Relaxed structures from a DFT study of Cr on C's site in Si2CN4 (Aea2)

They can include metastable forms and reference structures, such as a clean host or a free molecule. Learned potentials proposed many of the starting structures, and made any amorphous part.

A periodic cell (11 C, 1 Cr, 48 N and 24 Si atoms, charge -1, atomic moments summing to 2.2 μB), relaxed in r2SCAN with forces of up to 0.34 eV/Å left:
84
Lattice="10.9346 0 0 5.4673 -6.963 -7.2743 5.4673 6.963 -7.2743" pbc="T T T"
C 16.38 0.012 -14.338
Cr 10.255 -0.027 -13.431
N 19.652 -1.14 -12.173
C 19.422 0.098 -12.142
C 13.686 0.05 -11.877
N 13.497 1.24 -11.856
N 13.888 -1.138 -11.821
N 18.729 1.07 -11.752
Si 7.683 -4.117 -9.71
Si 13.172 -4.141 -9.707
Si 10.434 -2.845 -9.732
Si 15.892 -2.823 -9.7
Si 11.442 2.84 -9.735
Si 16.927 2.807 -9.713
Si 8.702 4.137 -9.722
Si 14.204 4.135 -9.691
N 10.803 -1.2 -9.551
C 10.923 0.002 -9.569
C 16.421 -0.009 -9.474
N 11.039 1.203 -9.537
N 16.273 -1.203 -9.443
N 16.559 1.186 -9.432
N 8.924 -3.173 -8.956
N 7.504 3.168 -8.954
N 12.957 3.166 -8.973
N 15.699 3.727 -8.956
N 10.223 3.794 -8.962
N 11.657 -3.781 -8.949
N 17.112 -3.774 -8.943
N 14.38 -3.179 -8.945
Si 11.486 -4.148 -7.275
Si 8.77 -2.801 -7.284
Si 14.185 -2.82 -7.269
Si 7.704 2.797 -7.284
Si 13.098 2.774 -7.303
Si 15.912 4.026 -7.258
Si 10.389 4.159 -7.289
Si 5.971 -4.068 -7.238
C 13.478 -0.07 -7.094
C 8.345 0.028 -7.084
N 13.359 1.125 -7.095
N 8.313 1.233 -7.071
N 11.007 -5.75 -7.039
N 13.553 -1.272 -7.04
N 8.402 -1.174 -7.037
N 10.808 5.775 -7.036
N 5.47 5.541 -6.874
N 5.396 -5.529 -6.734
N 15.743 -2.928 -6.555
N 13.024 -3.883 -6.531
N 7.532 -3.723 -6.539
N 10.289 -3.145 -6.53
N 6.162 2.935 -6.549
N 11.6 3.185 -6.537
N 14.37 3.612 -6.548
N 8.867 3.846 -6.534
Si 7.66 -4.097 -4.871
Si 6.054 2.751 -4.851
Si 11.486 2.862 -4.85
Si 14.268 4.127 -4.919
Si 8.738 4.195 -4.854
Si 13.118 -4.234 -4.842
Si 4.893 -2.776 -4.85
Si 10.41 -2.79 -4.846
N 10.764 -1.154 -4.588
C 10.974 0.034 -4.6
N 11.188 1.221 -4.557
C 5.471 -0.017 -4.467
N 5.096 -1.159 -4.403
N 5.848 1.126 -4.448
N 11.616 -3.771 -4.108
N 6.157 -3.702 -4.116
N 3.412 -3.263 -4.108
N 8.886 -3.142 -4.108
N 7.538 3.217 -4.101
N 12.985 3.293 -4.1
N 4.798 3.676 -4.109
N 10.249 3.801 -4.108
C 2.72 0.005 -2.266
N 2.624 1.209 -2.271
N 2.832 -1.196 -2.231
C 8.224 -0.004 -2.191
N 8.087 1.194 -2.2
N 8.348 -1.203 -2.129

A periodic cell (11 C, 1 Cr, 48 N and 24 Si atoms, charge +1, atomic moments summing to 0.9 μB), relaxed in r2SCAN with forces of up to 0.13 eV/Å left:
84
Lattice="10.9346 0 0 5.4673 -6.963 -7.2743 5.4673 6.963 -7.2743" pbc="T T T"
C 16.347 0.045 -14.302
N 19.709 -0.977 -12.645
C 19.269 0.107 -12.202
N 18.886 1.18 -11.856
N 13.796 -1.151 -11.847
C 13.702 0.052 -11.801
N 13.618 1.257 -11.684
Si 7.69 -4.091 -9.734
Si 13.099 -4.132 -9.688
Si 15.868 -2.881 -9.675
Si 10.384 -2.755 -9.687
Si 16.977 2.727 -9.727
Si 11.444 2.894 -9.683
Si 8.692 4.18 -9.68
Si 14.262 4.193 -9.611
N 10.648 -1.103 -9.456
C 16.468 -0.094 -9.474
N 16.757 1.072 -9.549
C 10.898 0.079 -9.444
N 11.13 1.26 -9.383
N 16.199 -1.262 -9.349
N 17.099 -3.856 -8.948
N 11.611 -3.714 -8.929
N 14.367 -3.283 -8.919
N 8.888 -3.167 -8.923
N 7.52 3.149 -8.93
N 12.943 3.332 -8.934
N 15.708 3.561 -8.944
N 10.22 3.855 -8.939
Si 5.929 -4.243 -7.268
Si 11.423 -4.096 -7.254
Si 14.201 -2.84 -7.263
Si 7.746 2.715 -7.266
Si 13.099 2.799 -7.302
Si 15.957 3.818 -7.279
Si 10.374 4.19 -7.259
N 16.07 -5.796 -7.151
Si 8.665 -2.872 -7.241
N 13.376 1.146 -7.198
C 13.598 -0.036 -7.138
N 8.308 1.129 -7.093
N 5.618 5.447 -7.127
Cr 15.418 6.603 -7.125
N 11.056 -5.727 -7.041
N 13.805 -1.219 -7.04
C 8.24 -0.076 -7.04
N 10.725 5.814 -6.954
N 8.18 -1.278 -6.931
N 7.482 -3.926 -6.507
N 12.963 -3.793 -6.517
N 15.719 -3.166 -6.512
N 10.205 -3.141 -6.483
N 6.193 2.862 -6.493
N 11.624 3.24 -6.526
N 14.418 3.602 -6.535
N 8.867 3.791 -6.507
Si 14.274 4.216 -4.949
Si 7.675 -4.12 -4.79
Si 13.102 -4.087 -4.842
Si 4.926 -2.807 -4.843
Si 10.384 -2.721 -4.819
Si 5.995 2.758 -4.784
Si 11.494 2.924 -4.847
Si 8.708 4.178 -4.837
N 5.278 -1.18 -4.561
N 10.797 -1.097 -4.586
C 11.045 0.086 -4.599
N 11.309 1.264 -4.552
C 5.428 0.009 -4.47
N 5.575 1.199 -4.302
N 6.137 -3.773 -4.088
N 11.596 -3.746 -4.097
N 3.407 -3.177 -4.084
N 8.842 -3.005 -4.052
N 7.511 3.179 -4.079
N 12.975 3.468 -4.091
N 10.221 3.799 -4.089
N 4.802 3.854 -4.112
N 2.66 1.24 -2.417
C 2.73 0.039 -2.311
N 2.809 -1.161 -2.18
N 7.894 1.114 -2.232
C 8.335 0.036 -1.987
N 8.838 -1.06 -1.631

A periodic cell (11 C, 1 Cr, 48 N and 24 Si atoms, atomic moments summing to 1.6 μB), relaxed in r2SCAN with forces of up to 0.19 eV/Å left:
84
Lattice="10.9346 0 0 5.4673 -6.963 -7.2743 5.4673 6.963 -7.2743" pbc="T T T"
C 16.416 -0.003 -14.322
N 13.507 1.222 -11.951
C 13.645 0.025 -11.919
C 19.104 -0.042 -11.851
N 18.998 1.158 -11.864
N 13.791 -1.17 -11.837
N 19.187 -1.247 -11.763
Si 13.142 -4.169 -9.692
Si 10.394 -2.864 -9.695
Si 15.81 -2.742 -9.701
Si 11.458 2.787 -9.707
Si 16.958 2.805 -9.7
Si 8.762 4.142 -9.707
Si 14.194 4.103 -9.696
Si 7.576 -4.152 -9.648
N 15.974 -1.086 -9.45
C 10.908 -0.041 -9.467
C 16.418 0.032 -9.454
N 11.131 1.145 -9.47
N 10.68 -1.225 -9.402
N 16.866 1.149 -9.4
N 11.624 -3.811 -8.944
N 17.074 -3.588 -8.914
N 8.902 -3.323 -8.934
N 14.332 -3.184 -8.933
N 12.952 3.172 -8.941
N 7.493 3.313 -8.93
N 15.658 3.617 -8.949
N 10.239 3.741 -8.934
N 5.591 5.662 -7.352
Si 11.469 -4.151 -7.262
Si 8.75 -2.796 -7.289
Si 14.136 -2.75 -7.274
Si 13.146 2.841 -7.261
Si 7.679 2.857 -7.271
Si 10.415 4.137 -7.264
Si 15.902 4.111 -7.302
Si 5.928 -3.926 -7.221
N 8.426 -1.146 -7.193
C 8.283 0.05 -7.164
N 13.53 -1.179 -7.097
C 13.561 0.027 -7.066
N 8.158 1.248 -7.096
N 10.825 5.762 -7.065
N 11.06 -5.767 -6.981
N 13.572 1.23 -6.974
N 5.423 -5.483 -6.859
N 12.992 -3.806 -6.52
N 7.481 -3.637 -6.508
N 10.254 -3.165 -6.522
N 15.684 -2.873 -6.516
N 6.152 3.104 -6.515
N 11.624 3.172 -6.501
N 8.889 3.83 -6.516
N 14.363 3.824 -6.52
Si 13.141 -4.182 -4.853
Si 7.64 -4.111 -4.871
Si 4.917 -2.752 -4.812
Si 10.4 -2.834 -4.838
Si 6.009 2.815 -4.838
Si 11.446 2.803 -4.829
Si 14.188 4.123 -4.831
Si 8.724 4.176 -4.839
C 10.893 -0.009 -4.598
N 10.985 1.195 -4.58
N 10.8 -1.211 -4.543
C 5.468 0.015 -4.474
N 5.626 1.207 -4.503
N 5.3 -1.173 -4.358
N 6.129 -3.773 -4.103
N 11.619 -3.819 -4.106
N 3.404 -3.184 -4.097
N 8.875 -3.177 -4.104
N 12.993 3.073 -4.075
N 7.524 3.181 -4.093
N 4.781 3.785 -4.101
N 10.251 3.823 -4.098
N 3.1 -1.098 -2.27
C 8.226 -0.03 -2.184
N 8.043 1.163 -2.179
N 8.414 -1.221 -2.136
C 2.625 -0.015 -2.141
N 2.038 1.064 -1.911
Cr 0.575 0.243 -0.508

A periodic cell (11 C, 1 Cr, 48 N and 24 Si atoms, charge -2, atomic moments summing to 1.6 μB), relaxed in r2SCAN with forces of up to 0.24 eV/Å left:
84
Lattice="10.9346 0 0 5.4673 -6.963 -7.2743 5.4673 6.963 -7.2743" pbc="T T T"
C 16.418 -0.025 -14.335
Cr 11.648 -0.044 -13.391
C 13.303 -0.078 -12.226
N 19.332 -1.241 -11.862
C 19.132 -0.053 -11.872
N 13.464 1.185 -11.859
N 18.92 1.133 -11.809
N 14.028 -1.067 -11.748
Si 7.661 -4.154 -9.687
Si 13.163 -4.139 -9.706
Si 10.419 -2.86 -9.713
Si 15.88 -2.819 -9.693
Si 11.46 2.817 -9.714
Si 16.914 2.796 -9.68
Si 8.707 4.112 -9.68
Si 14.203 4.129 -9.681
N 10.768 -1.214 -9.521
C 10.941 -0.019 -9.53
N 11.093 1.176 -9.472
N 16.294 -1.216 -9.365
C 16.408 -0.02 -9.441
N 16.557 1.174 -9.424
N 11.646 -3.793 -8.933
N 17.106 -3.766 -8.939
N 8.912 -3.209 -8.944
N 14.369 -3.186 -8.933
N 7.494 3.151 -8.929
N 12.958 3.182 -8.933
N 10.221 3.745 -8.935
N 15.702 3.743 -8.915
Si 11.48 -4.168 -7.262
Si 8.755 -2.822 -7.269
Si 14.188 -2.827 -7.264
Si 13.102 2.793 -7.269
Si 10.372 4.127 -7.262
Si 5.982 -4.1 -7.235
Si 7.692 2.782 -7.25
Si 15.918 4.018 -7.207
N 8.479 -1.173 -7.056
C 8.385 0.024 -7.088
C 13.553 -0.041 -7.065
N 8.332 1.228 -7.068
N 10.84 5.739 -7.065
N 11.085 -5.791 -7.024
N 13.628 -1.243 -7.038
N 13.452 1.158 -7.027
N 5.523 -5.635 -6.904
N 5.592 5.435 -6.644
N 13.002 -3.847 -6.51
N 7.506 -3.671 -6.508
N 10.267 -3.199 -6.511
N 15.716 -3.021 -6.521
N 6.128 2.848 -6.533
N 11.588 3.151 -6.512
N 14.348 3.692 -6.517
N 8.85 3.836 -6.518
Si 7.654 -4.2 -4.856
Si 14.219 4.087 -4.857
Si 13.123 -4.198 -4.83
Si 4.901 -2.799 -4.828
Si 10.387 -2.847 -4.827
Si 6.051 2.748 -4.821
Si 11.442 2.814 -4.827
Si 8.718 4.291 -4.831
N 10.797 -1.218 -4.586
C 10.945 -0.021 -4.602
N 11.101 1.174 -4.566
N 5.117 -1.162 -4.471
C 5.469 -0.013 -4.451
N 5.814 1.137 -4.347
N 11.612 -3.812 -4.085
N 6.146 -3.714 -4.085
N 3.396 -3.227 -4.081
N 8.871 -3.168 -4.088
N 7.53 3.228 -4.09
N 12.972 3.163 -4.095
N 4.775 3.674 -4.092
N 10.236 3.779 -4.088
C 2.723 -0.026 -2.195
C 8.24 -0.002 -2.177
N 2.591 1.171 -2.224
N 8.082 1.193 -2.197
N 2.87 -1.223 -2.133
N 8.382 -1.199 -2.116

A periodic cell (11 C, 1 Cr, 48 N and 24 Si atoms, charge -4, atomic moments summing to 1.7 μB), relaxed in r2SCAN with forces of up to 0.24 eV/Å left:
84
Lattice="10.9346 0 0 5.4673 -6.963 -7.2743 5.4673 6.963 -7.2743" pbc="T T T"
C 16.433 -0.03 -14.431
Cr 11.358 -0.025 -12.674
C 13.292 0.042 -12.103
N 19.247 -1.341 -11.875
N 14.092 -0.996 -11.884
C 19.064 -0.15 -11.892
N 18.812 1.033 -11.847
N 13.693 1.284 -11.844
C 11.021 -0.015 -10.461
Si 10.449 -2.75 -9.806
N 10.799 -1.163 -9.82
N 11.108 1.115 -9.764
Si 11.477 2.708 -9.82
Si 7.68 -4.191 -9.67
Si 13.165 -4.082 -9.734
Si 15.923 -2.848 -9.682
Si 16.904 2.814 -9.662
Si 8.748 4.044 -9.717
Si 14.219 4.161 -9.677
N 16.381 -1.229 -9.388
C 16.423 -0.021 -9.435
N 16.497 1.184 -9.387
N 11.659 -3.739 -8.965
N 8.927 -3.193 -8.985
N 12.979 3.165 -8.978
N 10.253 3.687 -8.975
N 17.092 -3.875 -8.909
N 14.389 -3.16 -8.947
N 7.512 3.124 -8.95
N 15.742 3.842 -8.897
Si 11.498 -4.159 -7.313
Si 8.798 -2.814 -7.312
Si 14.206 -2.834 -7.268
Si 7.71 2.794 -7.263
Si 13.101 2.77 -7.319
Si 10.398 4.105 -7.319
Si 5.995 -4.203 -7.152
N 10.866 5.733 -7.174
N 11.091 -5.793 -7.127
N 8.551 -1.16 -7.052
C 13.496 -0.075 -7.081
C 8.428 0.035 -7.087
N 13.388 1.122 -7.051
Si 15.946 4.156 -7.143
N 13.584 -1.277 -7.028
N 8.326 1.234 -7.045
N 15.752 -2.974 -6.567
N 6.15 2.892 -6.567
N 14.35 3.638 -6.551
N 13.025 -3.889 -6.532
N 7.555 -3.665 -6.545
N 10.3 -3.208 -6.525
N 11.605 3.16 -6.523
N 8.883 3.845 -6.543
N 5.515 -5.591 -6.448
N 5.493 5.514 -6.401
Si 13.138 -4.274 -4.851
Si 7.707 -4.138 -4.875
Si 4.915 -2.782 -4.868
Si 6.076 2.73 -4.862
Si 14.224 3.997 -4.886
Si 8.734 4.353 -4.86
Si 10.438 -2.851 -4.842
Si 11.433 2.813 -4.842
N 10.933 -1.231 -4.631
C 10.965 -0.025 -4.649
N 11.003 1.181 -4.61
N 4.93 -1.099 -4.53
C 5.477 -0.022 -4.535
N 6.019 1.056 -4.481
N 11.638 -3.834 -4.083
N 6.234 -3.541 -4.117
N 3.435 -3.321 -4.112
N 8.922 -3.088 -4.093
N 12.964 3.086 -4.091
N 7.538 3.276 -4.119
N 4.735 3.495 -4.111
N 10.249 3.796 -4.092
N 2.894 -1.272 -2.225
C 2.757 -0.072 -2.211
C 8.225 0.038 -2.189
N 2.632 1.129 -2.165
N 8.094 1.238 -2.219
N 8.344 -1.162 -2.117

A periodic cell (23 C, 1 Cr, 96 N and 48 Si atoms, charge +2), relaxed in r2SCAN with forces of up to 0.10 eV/Å left:
168
Lattice="0 -13.9259 0 0 0 -14.5487 10.9346 -6.963 -7.2743" pbc="T T T"
N 10.244 -17.222 -21.075
N 8.876 -7.912 -19.971
Si 8.847 -9.741 -19.512
C 8.399 -6.832 -19.503
Si 7.625 -17.98 -19.383
Si 10.418 -16.794 -19.414
N 10.801 -15.162 -19.252
N 7.978 -5.783 -19.151
C 10.925 -13.979 -19.089
N 8.888 -17.091 -18.654
N 7.52 -10.411 -18.663
N 10.302 -10.114 -18.687
Si 8.723 -16.628 -16.987
Si 7.709 -10.943 -17.005
Si 10.444 -9.705 -16.996
Si 6.005 -4.104 -16.955
C 8.236 -13.782 -16.887
N 8.122 -12.581 -16.925
Si 4.894 -9.756 -16.949
N 10.784 -8.061 -16.878
N 8.357 -14.984 -16.822
C 10.916 -20.796 -16.742
N 5.136 -8.102 -16.654
C 5.426 -6.931 -16.723
N 5.726 -5.761 -16.75
N 7.513 -17.596 -16.227
N 10.239 -16.974 -16.239
N 6.19 -10.662 -16.236
N 3.397 -10.255 -16.228
N 8.928 -10.017 -16.221
N 4.762 -3.179 -16.213
Si 7.693 -17.959 -14.551
Si 10.402 -16.62 -14.557
Si 0.455 -11.301 -14.57
Si 6.052 -11.103 -14.57
Si 2.296 -4.371 -14.552
Si 4.907 -16.736 -14.54
Si 3.192 -9.987 -14.544
Si 8.757 -9.664 -14.537
N 5.825 -12.769 -14.38
N 0.14 -1.522 -14.427
N 5.167 -15.09 -14.257
N 10.797 -15.009 -14.282
C 5.493 -13.93 -14.345
C 10.929 -13.812 -14.303
N 8.386 -8.04 -14.283
C 2.724 -7.192 -14.303
C 8.247 -6.842 -14.317
N 2.751 -5.983 -14.328
N 8.117 -5.645 -14.291
N 2.693 -8.397 -14.217
N 6.166 -17.659 -13.808
N 8.882 -16.957 -13.8
N 1.996 -11.053 -13.812
N 7.535 -10.638 -13.791
N 4.738 -10.256 -13.82
N 10.266 -10.02 -13.77
N 0.749 -4.129 -13.764
N 3.421 -3.305 -13.797
Si 4.897 -9.791 -12.173
Si 8.737 -16.636 -12.115
Si 2.179 -11.232 -12.087
Si 7.705 -10.984 -12.109
Si 10.459 -9.701 -12.089
Si 6.007 -4.129 -12.148
Si 3.253 -2.898 -12.134
N 5.205 -8.133 -11.996
C 5.448 -6.952 -11.967
Si 0.565 -4.27 -12.044
N 2.803 -15.213 -11.927
N 5.7 -5.772 -11.879
N 8.389 -15.003 -11.798
C 2.673 -14.021 -11.834
C 8.272 -13.799 -11.841
N 8.168 -12.593 -11.816
N 2.524 -12.831 -11.676
N 10.925 -8.119 -11.737
N 0.105 -5.83 -11.6
N 7.515 -17.645 -11.389
N 10.241 -17.07 -11.371
N 0.666 -10.798 -11.364
N 6.168 -10.67 -11.39
N 3.397 -10.195 -11.409
N 4.78 -3.185 -11.384
N 8.899 -9.942 -11.323
N 2.076 -3.877 -11.343
Si 7.624 -18.039 -9.74
Si 10.42 -16.855 -9.683
Si 4.939 -16.691 -9.725
Si 0.501 -11.045 -9.662
Si 5.998 -11.034 -9.726
Si 3.246 -9.753 -9.744
Si 8.844 -9.774 -9.618
N 2.898 -8.11 -9.566
N 7.942 -5.859 -9.588
Si 2.229 -4.128 -9.645
N 5.338 -15.062 -9.504
C 5.525 -13.87 -9.505
N 5.728 -12.68 -9.452
C 2.741 -6.922 -9.446
N 10.814 -15.272 -9.263
N 0.086 -12.644 -9.296
C 8.388 -6.912 -9.284
N 2.59 -5.736 -9.269
N 2.03 -10.682 -8.956
N 10.297 -10.398 -8.957
N 4.761 -10.102 -8.971
N 3.439 -3.109 -8.951
N 6.15 -17.678 -8.948
N 8.901 -17.243 -8.937
N 7.501 -10.594 -8.946
N 8.907 -8 -8.865
N 0.705 -3.696 -8.943
Si 8.743 -16.799 -7.282
Si 7.629 -11.15 -7.314
Si 2.192 -11.027 -7.282
Si 10.51 -10.18 -7.29
Si 4.926 -9.734 -7.295
Si 5.957 -4.088 -7.262
Si 0.53 -4.043 -7.263
Si 3.27 -2.723 -7.281
N 10.505 -19.865 -7.17
N 7.934 -12.801 -7.2
N 8.422 -15.159 -7.06
C 8.178 -13.981 -7.148
Cr 9.856 -7.44 -7.147
C 5.443 -6.909 -7.054
N 2.888 -15.032 -7.025
C 2.731 -13.837 -7.041
N 2.572 -12.644 -6.996
N 5.358 -8.112 -7.048
N 0.124 -5.652 -6.987
N 5.567 -5.71 -7.002
N 8.96 -10.323 -6.564
N 7.499 -17.723 -6.518
N 6.162 -10.694 -6.536
N 0.676 -10.649 -6.545
N 3.421 -10.07 -6.528
N 2.06 -3.702 -6.54
N 4.787 -3.072 -6.514
Si 0.514 -11.057 -4.889
Si 2.235 -4.113 -4.886
Si 4.918 -16.634 -4.827
Si 6.026 -10.987 -4.844
Si 3.242 -9.742 -4.845
N 0.109 -12.682 -4.66
N 5.267 -14.993 -4.552
C 0.052 -13.881 -4.6
C 5.554 -13.819 -4.575
N 2.828 -8.131 -4.56
C 2.742 -6.93 -4.634
N 2.659 -5.727 -4.646
N 5.862 -12.649 -4.544
N 6.137 -17.635 -4.086
N 2.031 -10.746 -4.118
N 4.763 -10.094 -4.093
N 0.702 -3.813 -4.128
N 3.415 -3.134 -4.091
Si 2.205 -11.218 -2.475
Si 0.608 -4.324 -2.5
Si 3.231 -2.881 -2.397
N 2.606 -12.841 -2.296
N 0.271 -5.958 -2.332
C 2.68 -14.039 -2.197
C 0.074 -7.136 -2.192
N 2.74 -15.234 -2.041
N 0.666 -10.947 -1.693
N 2.084 -3.968 -1.675

A periodic cell (24 C, 96 N and 48 Si atoms), relaxed in r2SCAN:
168
Lattice="0 -13.9259 0 0 0 -14.5487 10.9346 -6.963 -7.2743" pbc="T T T"
N 10.845 -8.213 -21.547
N 10.254 -17.138 -21.079
Si 7.671 -18.054 -19.401
Si 10.417 -16.763 -19.409
Si 8.749 -9.768 -19.416
N 10.825 -15.144 -19.172
N 8.404 -8.132 -19.186
C 8.216 -6.942 -19.18
N 8.03 -5.753 -19.117
N 8.896 -17.09 -18.657
N 7.518 -10.709 -18.655
N 10.256 -10.139 -18.66
Si 8.74 -16.712 -16.986
Si 7.682 -11.069 -16.981
Si 4.925 -9.776 -16.973
Si 10.414 -9.761 -16.988
Si 6.012 -4.133 -16.978
C 8.22 -13.886 -16.757
N 10.807 -8.137 -16.751
N 8.367 -15.083 -16.742
N 8.074 -12.691 -16.715
N 5.248 -8.142 -16.69
C 5.467 -6.956 -16.736
N 5.684 -5.77 -16.723
N 7.52 -17.671 -16.229
N 10.253 -17.063 -16.23
N 6.164 -10.724 -16.233
N 3.418 -10.177 -16.229
N 8.896 -10.095 -16.233
N 4.779 -3.19 -16.225
Si 7.682 -18.032 -14.554
Si 4.926 -16.749 -14.551
Si 10.407 -16.706 -14.553
Si 0.526 -11.155 -14.557
Si 6.018 -11.106 -14.561
Si 3.253 -9.833 -14.551
Si 8.738 -9.742 -14.554
Si 2.206 -4.198 -14.552
N 5.248 -15.113 -14.281
N 10.794 -15.084 -14.29
C 5.473 -13.929 -14.327
C 10.932 -13.887 -14.309
N 0.121 -12.775 -14.304
N 5.697 -12.745 -14.316
N 2.856 -8.219 -14.268
N 8.36 -8.119 -14.283
C 2.723 -7.022 -14.312
C 8.217 -6.922 -14.317
N 2.589 -5.823 -14.293
N 8.075 -5.726 -14.291
C 0.015 -0.05 -14.319
N 6.164 -17.693 -13.805
N 8.891 -17.057 -13.799
N 2.045 -10.816 -13.803
N 7.523 -10.715 -13.805
N 4.776 -10.173 -13.809
N 10.253 -10.095 -13.803
N 0.688 -3.851 -13.799
N 3.42 -3.222 -13.804
Si 8.737 -16.72 -12.116
Si 2.201 -11.147 -12.119
Si 7.679 -11.081 -12.131
Si 4.929 -9.789 -12.139
Si 10.415 -9.761 -12.121
Si 0.529 -4.174 -12.115
Si 6.01 -4.144 -12.133
Si 3.262 -2.852 -12.13
N 2.879 -15.155 -11.874
C 2.723 -13.961 -11.879
C 8.213 -13.902 -11.882
N 8.057 -12.707 -11.878
N 5.271 -8.155 -11.895
C 0.01 -6.982 -11.882
C 5.467 -6.965 -11.915
N 5.662 -5.776 -11.878
N 8.368 -15.097 -11.825
N 2.564 -12.767 -11.821
N 10.814 -8.147 -11.828
N 0.13 -5.784 -11.803
N 7.519 -17.698 -11.379
N 10.254 -17.086 -11.374
N 0.686 -10.773 -11.374
N 6.162 -10.732 -11.384
N 3.422 -10.168 -11.384
N 8.896 -10.116 -11.376
N 2.05 -3.823 -11.374
N 4.781 -3.194 -11.38
Si 7.667 -18.069 -9.704
Si 10.414 -16.764 -9.692
Si 4.938 -16.741 -9.709
Si 0.526 -11.094 -9.69
Si 6.003 -11.097 -9.71
Si 3.266 -9.783 -9.713
Si 8.748 -9.779 -9.693
Si 2.203 -4.148 -9.69
N 5.312 -15.113 -9.459
C 0.003 -13.903 -9.457
C 5.468 -13.918 -9.486
N 5.623 -12.723 -9.455
N 2.896 -8.153 -9.483
C 2.731 -6.96 -9.459
C 8.213 -6.964 -9.453
N 10.805 -15.153 -9.377
N 0.134 -12.706 -9.376
N 8.419 -8.151 -9.394
N 2.565 -5.767 -9.374
N 8.008 -5.777 -9.449
N 6.156 -17.701 -8.951
N 8.894 -17.118 -8.951
N 2.047 -10.737 -8.952
N 7.516 -10.74 -8.956
N 10.258 -10.174 -8.954
N 4.782 -10.134 -8.959
N 0.688 -3.767 -8.953
N 3.423 -3.168 -8.958
Si 8.746 -16.751 -7.277
Si 2.201 -11.088 -7.276
Si 7.666 -11.108 -7.281
Si 4.937 -9.768 -7.283
Si 10.425 -9.824 -7.278
Si 0.528 -4.111 -7.276
Si 5.997 -4.128 -7.275
Si 3.268 -2.799 -7.284
N 2.895 -15.098 -7.034
N 8.404 -15.119 -7.004
C 2.732 -13.904 -7.042
C 8.21 -13.93 -7.047
N 2.569 -12.711 -6.989
N 8.016 -12.74 -7.03
N 5.307 -8.14 -7.026
C 5.464 -6.945 -7.042
N 5.62 -5.751 -6.997
N 0.134 -5.728 -6.991
N 7.514 -17.7 -6.528
N 0.686 -10.717 -6.532
N 6.156 -10.733 -6.53
N 8.9 -10.156 -6.536
N 3.423 -10.123 -6.531
N 2.048 -3.761 -6.534
N 4.781 -3.155 -6.528
Si 0.527 -11.092 -4.861
Si 6.005 -11.086 -4.852
Si 3.263 -9.775 -4.853
Si 2.204 -4.14 -4.865
Si 4.931 -16.727 -4.849
N 5.274 -15.095 -4.577
C 0.003 -13.912 -4.616
C 5.466 -13.905 -4.607
N 0.125 -12.713 -4.618
N 5.657 -12.715 -4.577
N 2.876 -8.158 -4.569
C 2.729 -6.962 -4.626
N 2.58 -5.767 -4.624
N 6.158 -17.686 -4.103
N 2.048 -10.755 -4.113
N 4.779 -10.128 -4.104
N 0.691 -3.787 -4.111
N 3.42 -3.182 -4.103
Si 2.203 -11.139 -2.442
Si 0.535 -4.173 -2.441
Si 3.259 -2.846 -2.422
C 2.722 -13.962 -2.198
N 2.582 -12.766 -2.208
C 0.009 -6.994 -2.189
N 0.149 -5.798 -2.214
N 2.86 -15.158 -2.128
N 0.688 -10.793 -1.685
N 2.052 -3.838 -1.682
